Simulation summary

| Compound | Symmetry | System | Functional | Remark | Result | lab value |
|---|---|---|---|---|---|---|
| hexagonal close-packed Re | - | under biaxial strain of +1.2% in the (0001) plane | PBE | - | density of states within about 0.2 eV of the Fermi level 0.878 states/eV per atom; energy relative to the unstrained cell 9.624 meV/atom; mean in-plane stress, positive in tension 8.002 GPa | - |
| B2 CoGa | Pm-3m, no. 221 | - | PBEsol | - | volume 11.5 Å³/atom | volume 11.98 Å³/atom (diffraction) |
| B2 CoAl | Pm-3m, no. 221 | -2% uniaxial deformation along [001] | optB88-vdW | doubtful | mean Fermi velocity 2.821 10⁵ m/s | - |
| TaSb2 | I4/mcm, no. 140 | - | r2SCAN | - | density of states within about 0.2 eV of the Fermi level 0.557 states/eV per atom | - |
| BaCaS2 | P4/mmm, no. 123 | - | PBEsol | - | transverse speed of sound in a polycrystal 2.911 km/s; elastic Debye temperature 318.3 K | - |
| ScGaN2 | R-3m, no. 166 | - | PBEsol | - | volume 10.3 Å³/atom | - |
| Cu | - | - | PBE | - | density of states within about 0.2 eV of the Fermi level 0.308 states/eV per atom; mean Fermi velocity 10.75 10⁵ m/s | - |
| 3R-CuAlO2 | - | at 6 GPa | PBEsol | - | elastic constant C33 644.4 GPa; elastic constant C44 34.70 GPa; Poisson's ratio (Hill average) 0.321; longitudinal speed of sound in a polycrystal 7.768 km/s; transverse speed of sound in a polycrystal 3.988 km/s; elastic Debye temperature 625.4 K | - |
| TiCu2Al | Fm-3m | at 16 GPa | LDA | - | volume 11.8 Å³/atom | TiCu2Al (Fm-3m) at ambient pressure: volume 13.66 Å³/atom (diffraction) |
| ScZnSb | F-43m, no. 216 | - | PET-OMat-S (machine-learned potential) | - | formation energy -0.17 eV/atom | - |
| cristobalite-type BAsO4 | I-4 | at 10 GPa | LDA | - | theoretical band gap 4.49 eV | - |
| BaAlGeH | P3m1 | -1% biaxial strain in the (0001) plane | PBEsol | - | strain normal to the (0001) plane 0.786 % | - |